First-principles data

formula, symmetry, case, method, remark, result, experiment
InAl₂P₂As, P3m1, "Cd_In, 25% Cd", HSE06, "doubtful: the k-mesh, or the interpolation on it, may be too coarse", theoretical largest E_g near the Fermi energy 1.057 eV; cell spin magnetic moment 0.000 Bohr magnetons; maximum local spin moment 0.000 Bohr magnetons, -
TiHfCN (112̄0), R3m, 7.8 Å film, PBEsol, -, avg. NN distance r_NN 2.086 Å; film thickness (nucleus to nucleus) 6.272 Å; minimum nearest-neighbour distance 1.994 Å, -
1T-titanium disulphide, -, "Nᵢ⁰, under +1% of biaxial strain in the (0001) plane, 27-atom cell, Ti-rich", rev-vdW-DF2, -, energy of formation 1.4 eV, -
GaPSe4, I-4, -, HSE06@PBE, -, theoretical E_g^dir 2.777 eV, -
gamma-TaNO (100), -, 6.2 Å film, RPBE, -, CBM depth below vacuum 5.0 eV, -
FeCo₂Pt, Pmmm, -, PBEsol, -, DOS within ~0.2 eV of E_F 1.005 states/eV per atom; average Fermi velocity 2.931 10⁵ m/s; degree of spin polarisation around E_F -51.77 %; G_H 101.4 GPa; Hill-averaged Young's modulus 266.0 GPa; maximum local spin moment 2.623 Bohr magnetons, -
Bi2SSeTe, R3m, "sheet, 2 layers", LDA, -, energy of cleavage 0.3 J/m2, -
KLaHf₂O₆ (100), I4̄2m, 5.7 Å film, PBEsol, -, E_vac − E_VBM 5.3 eV, -
ZrVN₂ (101̄0), R3̄m, 4.5 Å film, r2SCAN, -, avg. NN distance r_NN 1.977 Å; film thickness (nucleus to nucleus) 3.646 Å; minimum nearest-neighbour distance 1.845 Å, -
Mg₂Zn₂S₃Se (112̄0), P3m1, 9.9 Å film, optB88-vdW, -, CBM depth below vacuum 3.3 eV, -
β-Zn2V2O7, C2/m, -, PBEsol, -, atomic volume 12 Å³/atom, volume 12.71 Å³/atom (diffraction)
CdMnS₂ (112̄0), R3m, 4.1 Å film, PBEsol, not the ground state, maximum local spin moment 4.160 Bohr magnetons, -
Li₃Pb, Fm3̄m, "v_Li⁰ (next to 8 Li), 32-atom cell, Pb-rich", PBEsol, -, energy of formation 0.7 eV, -
TiMoC, P3m1, -, RPBE, doubtful: it includes the strain energy of another functional's geometry, formation energy per atom -0.5 eV atom⁻¹, -
ZrTiSi₄ (010), Amm2, 5.4 Å film, PBE, doubtful: it includes the strain energy of another functional's geometry, specific surface energy 2.0 J/m2, -
Hf₂TiS₆, C2/m, "I_S (next to 2 Hf and 1 Ti), 1 in 18", PBE+D3(BJ), -, length of lattice vector a 13.16 Å; b-axis lattice constant 3.539 Å; lattice parameter c 8.482 Å; mean distance between the dopant and its 3 nearest neighbours 2.882 Å; per-atom volume change ΔV/V_0 3.590 %, -
NiAl₅, C2/m, "Ge_Al (site 1 of 3), under +4.5% of biaxial strain in the (001) plane ({111} on the underlying cubic axes), 20% Ge", r2SCAN, -, DOS within ~0.4 eV of E_F 0.402 states/eV per atom, -
Si7C, P-43m, "P substituting for C, 1 in 4", LDA, doubtful, DOS within ~0.4 eV of E_F 0.119 states/eV per atom, -
TiMoNH, R3m, -, PET-OMat-S (machine-learned potential), -, G_H 118.4 GPa; Hill-averaged Young's modulus 306.3 GPa; elastic stiffness coefficient c11 412.6 GPa; elastic stiffness coefficient c12 131.0 GPa; elastic stiffness coefficient c13 188.5 GPa; elastic stiffness coefficient c33 384.4 GPa, -
cubic perovskite cesium cadmium tribromide, Pm3̄m, -, r2SCAN, -, length of lattice vector a 5.545 Å; crystallographic density D_x 4.723 g/cc; avg. NN distance r_NN 3.002 Å; mean Cs–neighbor distance (12 nearest neighbors) 3.921 Å, "a = 5.33 Å (diffraction); CsCdBr3 (hexagonal, P63/mmc): density 4.77 g/cm³"
WPt2, Immm, "neutral Pt-on-W antisite, 27-atom cell, Pt-rich", PBE, doubtful: it includes the strain energy of another functional's geometry, energy of formation 0.0 eV, -
Bi₄Sb₂Te₂S₇, -, 2D slab, PBEsol, -, formation energy per atom -0.2 eV atom⁻¹, -
GeSi2, C2/m, "(100) surface, 17.5 Å film, hydrogen-capped", PBEsol, -, E_vac − E_VBM 4.5 eV, -
ZrNbC₂, R3̄m, "Cᵢ⁰, 28-atom cell, from the pure elements", LDA, doubtful: it includes the strain energy of another functional's geometry, energy of formation 3.7 eV, -
InGaSe₂, P3̄m1, "2D slab, 3 layers", LDA, doubtful, E_vac − E_VBM 5.8 eV, -
Cs₃RbSe₆, Cm, -, PBEsol, -, formation energy per atom -0.8 eV atom⁻¹, -
CdBe4S3Se2, R3m, -, r2SCAN, -, atomic volume 17 Å³/atom, -
In₅AlAs₆, Cm, "Alᵢ⁰, 36-atom cell, from the pure elements", optB88-vdW, doubtful: it includes the strain energy of another functional's geometry, energy of formation 2.8 eV, -
211 MAX phase Ti₂AlC, -, "Zr_Ti, 1 in 16", PBE, -, DOS within ~0.4 eV of E_F 0.392 states/eV per atom, -
PtPd (110), I4₁/amd, 8.4 Å film, rev-vdW-DF2, -, WF 5.4 eV, -
BiSbTe₃, C2/m, "2D slab, 2 layers", PBE+D3, -, theoretical band gap 0.5 eV, -
hcp nickel (101̄0), -, 4.2 Å film, PBEsol, -, WF 5.1 eV, "Ni (Fm-3m): work function 5.01 eV (outgassed surface, photoelectric threshold)"